Computed values

According to r2SCAN, Sn$_{2}$Sb$_{2}$Se$_{5}$ in Cm has a lattice parameter along the a axis of 13.22 Å, a b lattice parameter of 5.865 Å, a lattice parameter c of 9.381 Å, a volumetric mass density of 5.606 g/cc, a mean nearest-neighbour (NN) spacing of 2.735 Å and an angle β between the conventional lattice vectors a and c of 134.5 deg. According to PBE, Ge$_{5}$Si in P3m1 has a lattice parameter along the a axis of 4.041 Å, a lattice parameter c of 9.886 Å, a volumetric mass density of 4.647 g/cc, a mean nearest-neighbour (NN) spacing of 2.460 Å, a distance from silicon to the closest atom in its first coordination shell of 2.431 Å and a first-shell Si bond distance (max.) of 2.460 Å. Experimentally, unstrained MoSr2O4 (K2MgF4 type, I4/mmm) has a = 3.92, c = 12.84 Å. According to PBEsol, Ruddlesden-Popper MoSr$_{2}$O$_{4}$ (+3% biaxial strain in the (001) plane) has a lattice parameter along the a axis of 3.995 Å, a lattice parameter c of 12.55 Å, a volumetric mass density of 5.559 g/cc, a mean nearest-neighbour (NN) spacing of 2.126 Å, a distance from molybdenum to the closest atom in its first coordination shell of 1.998 Å and a first-shell Mo bond distance (max.) of 2.053 Å. According to PBE+D3(BJ), AlB$_{3}$N$_{4}$ in Imm2 (at 0.5 GPa) has a lattice parameter along the a axis of 2.636 Å, a b lattice parameter of 13.04 Å, a lattice parameter c of 4.703 Å, a volumetric mass density of 2.370 g/cc, a mean nearest-neighbour (NN) spacing of 1.499 Å and a distance from boron to the closest atom in its first coordination shell of 1.366 Å. According to PBE, Sn$_{2}$Si$_{2}$Ge$_{3}$C in Cm (+3% biaxial strain in the (100) plane) has a lattice parameter along the a axis of 14.76 Å, a b lattice parameter of 3.997 Å, a lattice parameter c of 7.158 Å, a volumetric mass density of 4.690 g/cc, a mean nearest-neighbour (NN) spacing of 2.321 Å and a distance from carbon to the closest atom in its first coordination shell of 2.083 Å. When Mg2As2O7 (C2/m) is measured, a = 6.567, b = 8.524, c = 4.739 Å (X-ray diffraction, on the paper's own axes). When unstrained Mg2As2O7 (thortveitite type, C2/m) is measured, the density is 3.982 g/cm³ (directly measured density). At the PBE level, thortveitite-type Mg$_{2}$As$_{2}$O$_{7}$ in C2/m (-2% uniaxial strain along [100]) shows a lattice parameter along the a axis of 6.482 Å, a b lattice parameter of 8.729 Å, a lattice parameter c of 4.857 Å, a volumetric mass density of 3.845 g/cc, a mean nearest-neighbour (NN) spacing of 1.777 Å and a distance from arsenic to the closest atom in its first coordination shell of 1.706 Å. At the PBEsol level, Re$_{4}$Y$_{2}$SiGeC$_{2}$ in Amm2 shows a lattice parameter along the a axis of 7.315 Å, a b lattice parameter of 3.936 Å, a lattice parameter c of 10.83 Å, a volumetric mass density of 11.16 g/cc, a mean nearest-neighbour (NN) spacing of 2.201 Å and a distance from germanium to the closest atom in its first coordination shell of 2.513 Å. At the rev-vdW-DF2 level, LiAuTaCl6 in R3 (at 0.5 GPa) shows a lattice parameter along the a axis of 6.384 Å, a lattice parameter c of 17.21 Å, a volumetric mass density of 4.901 g/cc, a mean nearest-neighbour (NN) spacing of 2.424 Å, a distance from chlorine to the closest atom in its first coordination shell of 2.378 Å and a first-shell Cl bond distance (max.) of 2.617 Å.